Ga2O3 in R-3m, (0001) surface by r²SCAN+rVV10 → valence band maximum below the vacuum level 8.98 eV
Cd6Zn(SH)S6Cl in Cm by r²SCAN+rVV10 → modulus of rigidity (G) 14 GPa, Young modulus 38 GPa
CuGa2AsS2 in I-4m2, no. 119 by r2SCAN → net spin moment 0.00 Bohr magnetons per atom
intermetallic TiCr2 in P4/nmm, no. 129 by r2SCAN → enthalpy of formation 0.06 eV/atom
Zr36Ni11N12Po in Pm, no. 6 by r2SCAN → enthalpy of formation -1.03 eV/atom
NiAs-type MgSe by HSE06 → calculated lowest direct bandgap 3.38 eV; vs measured: MgSe (zinc blende, F-43m): band gap 4.05 eV (300 K)
Ba3O2(O2) in Cmcm, no. 63 by r2SCAN → density ρ 5.82 g/cm3, energy relative to competing phases 15 meV atom⁻¹, energy of cohesion 4.95 eV/atom
beryllium nitride Be3N2 in Pn-3m, no. 224 by r2SCAN → calculated lowest direct bandgap 3.05 eV; vs measured: Be3N2 (Ia-3): band gap 3.8 eV (film, ellipsometry)
strontium ruthenium arsenide Sr8Ru15As16 in P-4m2, no. 115 by r2SCAN → modulus of rigidity (G) 42 GPa, Young modulus 106 GPa
K13Sc24S40 in R-3m by r²SCAN+rVV10 → B0 53 GPa
monticellite (CaMgSiO4) in Pnma, (112) surface by r2SCAN → surface formation energy 1.37 J m⁻²
intermetallic Ti5Au4 in C2/m, no. 12 by r2SCAN → modulus of rigidity (G) 41 GPa, Young modulus 113 GPa
sodium tin oxide Na2Sn3O7 in P-1, no. 2 by G0W0 with spin-orbit coupling → calculated band gap 4.75 eV
sodium zinc sulfide Na4Zn3S5 in Pnma, no. 62, phosphorus-for-sulfur substitution (PS) by r²SCAN, against HSE06's band edges → donor energy level below the bottom of the conduction band 2.28 eV, acceptor transition level relative to the valence band maximum 1.27 eV, ionisation energy of the defect's deepest level with respect to the closer band edge 1.27 eV
TiVMoN3 in P-6, (10-11) surface by r2SCAN → surface formation energy 2.19 J m⁻²
BeCdSi2As4 in I-4 by r²SCAN+rVV10 → density ρ 4.68 g/cm3, energy relative to competing phases 42 meV atom⁻¹, energy of cohesion 3.59 eV/atom
yttrium germanide YGe in Cmcm, no. 63 by r2SCAN → modulus of rigidity (G) 36 GPa, Young modulus 93 GPa
LaLu3Cr6O24 in P-1 by r2SCAN → calculated band gap 2.29 eV
lutetium actinium sulfide LuAcS3 in Pnma, no. 62 by r²SCAN+rVV10 → largest principal effective mass of holes 1.35 m0, vertical energy spacing from the valence band edge to the next band below 0.13 eV, smallest separation ΔE_min to the next band for near-edge hole states 0.06 eV, energy separation between the VBM and the opposite-spin valence band edge 0.00 eV
tantalum cobalt boride TaCoB2 in Pnma, no. 62 by r2SCAN → average volume per atom 9.4 Å³ per atom
intermetallic Mg2CoGa2 in I4/mmm, no. 139, (001) surface plane by r2SCAN → surface formation energy 0.69 J m⁻²
Sr3BSbN2 in P2_12_12_1, no. 19, (113) surface plane by r²SCAN+rVV10 → surface formation energy 0.69 J m⁻²
Sn3Ge5O12 in R-3 by r2SCAN → enthalpy of formation -1.64 eV/atom
RbNi14Cu7Zn5Te2 in P4mm, no. 99 by r2SCAN → modulus of rigidity (G) 40 GPa, Young modulus 104 GPa
SrCaBi6 in Fm-3m by r²SCAN+rVV10 → average volume per atom 30.9 Å³ per atom
niobium gallium silicide NbGaSi in Fdd2, no. 43, (110) surface plane by r2SCAN → WF 4.40 eV
BiB2AsO6 in P1, no. 1 by r2SCAN → modulus of rigidity (G) 21 GPa, Young modulus 55 GPa
Ga2SiO5 in C2/c, (310) surface by r2SCAN → surface formation energy 1.39 J m⁻²
Be2SiC2 in P4_2/nmc, no. 137 by r²SCAN+rVV10 → average volume per atom 8.2 Å³ per atom
Co16Si15As in R3, no. 146 by r2SCAN → average volume per atom 10.6 Å³ per atom
tungsten oxide WO3 in I-42d, no. 122 by HSE06 → average volume per atom 16.7 Å³ per atom; vs measured: WO3 (P21/c): volume 13.24 Å³/atom (diffraction)
KGaTe2 in I4/mcm by HSE06 → calculated lowest direct bandgap 1.64 eV